{"formula": "GeBi₂Te₄", "case": "two-dimensional (2D) nanosheet, uniaxial ε = -1% along the shortest lattice translation", "xc": "hybrid DFT (HSE06)", "computed bandgap energy [eV]": 1.37}
{"formula": "CuSe", "sg": "Pmmn", "xc": "r2SCAN+D3(BJ)", "cell volume per atom [Å3/atom]": 17.9, "experimental value": "CuSe (P63/mmc): volume = 19.31 Å³/atom (diffraction)"}
{"formula": "NaScHf₂O₆", "sg": "Pmm2, No. 25", "case": "external pressure of 1.5 GPa", "xc": "DFT-PBEsol", "average electron effective mass [mₑ]": 0.78}
{"formula": "AgCuIn₂Se₄", "sg": "Fmm2, No. 42", "xc": "PBEsol+D3(BJ)", "remark": "doubtful: it includes the strain energy of another functional's geometry", "energy per atom referenced to the I4̄ atomic arrangement [meV atom⁻¹]": 0.580}
{"formula": "Ti₃PtSi₄", "sg": "Pm, No. 6", "case": "biaxially strained by +0.8% in the (001) plane", "xc": "DFT-PBEsol", "largest Si–ligand distance in the first coordination shell [angstrom]": 2.748, "strain along the (001) plane normal [%]": -1.158}
{"formula": "ordered InSe₀.₇₅S₀.₂₅", "sg": "P3m1, No. 156", "xc": "PBE+D3", "computed bandgap energy [eV]": 0.33}
{"formula": "TiNbRu₂", "sg": "P4/mmm, No. 123", "case": "uniaxial strain ε = -0.75% along [110]", "xc": "DFT (r2SCAN)", "cell volume per atom [Å3/atom]": 15.0}
{"formula": "AgInBi₂", "sg": "Immm, No. 71", "xc": "PBEsol+D3(BJ)", "remark": "doubtful: it includes the strain energy of another functional's geometry", "E_f [eV/atom]": 0.15}
{"formula": "SrMgVO₄", "sg": "I4mm, No. 107", "case": "external pressure of 5 GPa", "xc": "optB88-vdW", "D(E) averaged from about 0.2 eV below to about 0.2 eV above EF [states/eV per atom]": 0.314, "degree of spin polarisation around EF [%]": 83.45, "maximum spin magnetic moment on a single atom [μB]": 0.755}
{"formula": "rock-salt InN", "sg": "Fm-3m", "xc": "MACE-MPA-0 (machine-learned potential)", "bulk modulus B [GPa]": 171, "experimental value": "bulk modulus = 170 GPa"}
{"formula": "RbWN₂F", "sg": "P4/mmm, No. 123", "xc": "DFT-PBE", "E_f [eV/atom]": -0.70}
{"formula": "Ti₂VMoN₂", "sg": "Imm2, No. 44", "case": "uniaxial strain ε = +1% along [010]", "xc": "DFT (r2SCAN)", "D(E) averaged from about 0.2 eV below to about 0.2 eV above EF [states/eV per atom]": 0.637, "energy relative to the unstrained structure [meV atom⁻¹]": 1.234, "uniaxial stress (tension positive) [GPa]": 3.484}
{"formula": "Ag₆ZnIn", "sg": "P4/mmm, No. 123", "case": "uniaxial strain ∥ [100]: -2.4%, transverse dimensions constant", "xc": "DFT-PBE", "⟨dNN⟩ [angstrom]": 2.862, "distance from indium to the closest atom in its first coordination shell [angstrom]": 2.916, "largest In–ligand distance in the first coordination shell [angstrom]": 2.994}
{"formula": "Bi3AsO7", "sg": "P-1", "case": "-0.5% biaxial strain in the (001) plane", "xc": "SevenNet-l3i5 (machine-learned potential)", "cell volume per atom [Å3/atom]": 14.5}
{"formula": "ordered Hg₀.₂₅Cd₀.₇₅S", "sg": "P3m1, No. 156", "xc": "DFT-PBE", "computed lowest direct bandgap [eV]": 0.524}
{"formula": "ordered Ge₀.₄Si₀.₆", "sg": "R3m, No. 160", "xc": "Tersoff (force field)", "cell volume per atom [Å3/atom]": 21.0}
{"formula": "PbCdS2", "sg": "Cm", "xc": "DFT-PBEsol", "lattice parameter a [angstrom]": 12.87, "b-axis lattice constant [angstrom]": 4.209, "unit-cell parameter c [angstrom]": 16.93, "crystal density [g cm⁻³]": 5.683, "⟨dNN⟩ [angstrom]": 2.581, "lattice parameter β (conventional cell) [degrees]": 101.8}
{"formula": "Rb₄MoS₄", "sg": "P4̄3m, No. 215", "xc": "MS2", "net magnetization [μB/atom]": 0.22}
{"formula": "Mn₃Ni₃BiP₂", "sg": "P6̄, No. 174", "xc": "DFT (r2SCAN)", "computed bandgap energy [eV]": 0.00}
{"formula": "Al₂O₃", "sg": "R3m, No. 160", "case": "biaxially strained by +1.5% in the (0001) plane", "xc": "DFT (r2SCAN)", "remark": "without LO-TO splitting", "highest phonon wavenumber at q = 0 (without LO–TO splitting) [1/cm]": 804, "experimental value": "unstrained Al2O3 (corundum, R-3c): highest zone-centre phonon = 751 cm⁻¹ (ceramic, Raman backscattering)"}
{"formula": "InSc₂N₃", "sg": "Immm, No. 71", "case": "in the unit cell of YSc₂N₃", "xc": "PET-OMat-S (machine-learned potential)", "polycrystalline shear modulus in the Voigt-Reuss-Hill approximation [GPa]": 96.99, "E_VRH [GPa]": 238.2}
{"formula": "BaSrZrTiO₆", "sg": "Pmm2, No. 25", "xc": "rigid-ion Morse (force field)", "remark": "doubtful", "cell volume per atom [Å3/atom]": 13.5}
{"formula": "SrPbO₂", "sg": "R3̄m, No. 166", "case": "external pressure of 4 GPa", "xc": "PET-MAD-S 1.6 (machine-learned potential)", "stiffness matrix element C44 [GPa]": 61.81}
{"formula": "PtNiSi2", "sg": "Pmn21", "case": "+0.8% biaxial strain in the (100) plane", "xc": "DFT-PBE", "largest Pt–ligand distance in the first coordination shell [angstrom]": 2.843, "strain along the (100) plane normal [%]": -0.978}
{"formula": "TiMoN₂", "sg": "P4/mmm, No. 123", "xc": "DFT (LDA)", "cell volume per atom [Å3/atom]": 9.4}
{"formula": "NbTi₃Si₂Ge₂", "sg": "Pmmm, No. 47", "xc": "DFT (r2SCAN)", "cell volume per atom [Å3/atom]": 15.6}
{"formula": "CdZn₃S₂Se₂", "sg": "P3m1, No. 156", "case": "(0001) in-plane biaxial strain of -3.6%, no out-of-plane cell relaxation", "xc": "WC", "directionally averaged hole effective mass (harmonic mean) [mₑ]": 0.325, "energy relative to the unstrained structure [meV atom⁻¹]": 29.53, "mean in-plane stress (negative in compression) [GPa]": -6.272}
{"formula": "orthorhombic perovskite BaTiO₃", "case": "biaxially strained by +1% in the (001) plane", "xc": "HSE03", "computed bandgap energy [eV]": 3.52, "experimental value": "unstrained BaTiO3 (P4mm): band gap = 3.4 eV (bulk)"}
{"formula": "BaSrF₂Cl₂", "sg": "Imma, No. 74", "case": "uniaxial strain ε = +0.5% along [010]", "xc": "PET-MAD-S 1.6 (machine-learned potential)", "energy relative to the unstrained structure [meV atom⁻¹]": 0.091, "uniaxial stress (tension positive) [GPa]": 0.267}
{"formula": "ordered Si₂.₅Ge₀.₅N₄", "sg": "Pm, No. 6", "case": "uniaxial strain ∥ [100]: +1.5%, transverse dimensions constant", "xc": "DFT-PBEsol", "⟨dNN⟩ [angstrom]": 1.750, "distance from nitrogen to the closest atom in its first coordination shell [angstrom]": 1.726, "largest N–ligand distance in the first coordination shell [angstrom]": 1.845}
{"formula": "ordered Sn₀.₅Si₀.₅C", "sg": "P6₃mc, No. 186", "case": "uniaxial strain ∥ [112̄0]: +1.5%, transverse dimensions constant", "xc": "SevenNet-l3i5 (machine-learned potential)", "energy relative to the unstrained structure [meV atom⁻¹]": 2.527, "uniaxial stress (tension positive) [GPa]": 4.021}
{"formula": "MnFeNi", "sg": "P3m1, No. 156", "xc": "MEAM (force field)", "bulk modulus B [GPa]": 164}